DFT results

r²SCAN gives ilmenite-type lithium niobate a volume of 11.1 Å³ per atom. When LiNbO3 (R-3) is measured, the volume is 11.26 Å³/atom (diffraction).
r²SCAN+D3(BJ) gives monoclinic C₄Br₆ (space group C2/m, #12) a volume of 31.3 Å³ per atom.
GGA-PBEsol predicts that orthorhombic TiNb₃B₄ (space group Pmm2, #25) has a volume of 11.0 Å³ per atom.
optPBE-vdW gives tetragonal NiCu₆Zn (space group P4/mmm, #123) (-0.75% equibiaxial strain in (001)) a volume of 12.2 Å³ per atom.